With B3LYP, we obtain for cubic ordered Sc₀.₇₅Al₀.₂₅N (No. 215) (+1.5% uniaxial strain along [110]) a calculated band gap of 4.1 eV.
Calculations on In2O3 (Pbcn) (+0.5% biaxial strain in the (001) plane) with PBE yield an energy relative to the unstrained cell of 0.427 meV/atom and a mean in-plane stress, positive in tension of 1.312 GPa.
Calculations on double perovskite Ba2ScNbO6 (Fm-3m) (+1.6% biaxial strain in the (001) plane) with SCAN yield an energy relative to the unstrained cell of 6.587 meV/atom and a mean in-plane stress, positive in tension of 5.002 GPa.
Calculations on tetragonal AgScO₂ (No. 141) with vdW-DF yield a volume of 13 Å³/atom.
With LDA, we obtain for MgBe2N2 (P-3m1) a static dielectric constant of 11.
Calculations on CuPt-ordered In₀.₅Ga₀.₅Sb with PBE yield a volume of 33 Å³/atom.
With PBE, we obtain for trigonal InGaAlAs₃ (No. 156) a bulk modulus of 54 GPa.
Calculations on trigonal ordered Ga₀.₅Al₀.₅N (No. 156) (-3% biaxial strain in the (0001) plane) with r2SCAN yield a mean electron effective mass of 0.27 m_e.
Measurements on LaGa2 (P6/mmm) find a volume of 23.71 Å³/atom (diffraction). With PET-OMat-S (machine-learned potential), we obtain for hexagonal LaGa₂ (No. 191) a volume of 24 Å³/atom.
As measured, RuAl (Pm-3m) has a bulk modulus of 208 GPa (polycrystal, experimental column of Table 8). With r2SCAN, we obtain for CsCl-type ruthenium monoaluminide a bulk modulus of 224 GPa.
Calculations on tetragonal Hf₁₀FeSb₅ (No. 97) with PBE yield a largest spin moment on one atom of 1.560 μB.
With HSE06@PBE, we obtain for orthorhombic ordered BaCd₀.₅Hg₀.₅Se₂ (No. 31) (on the lattice of Ba2CdHgS4) a calculated smallest direct gap of 1.835 eV.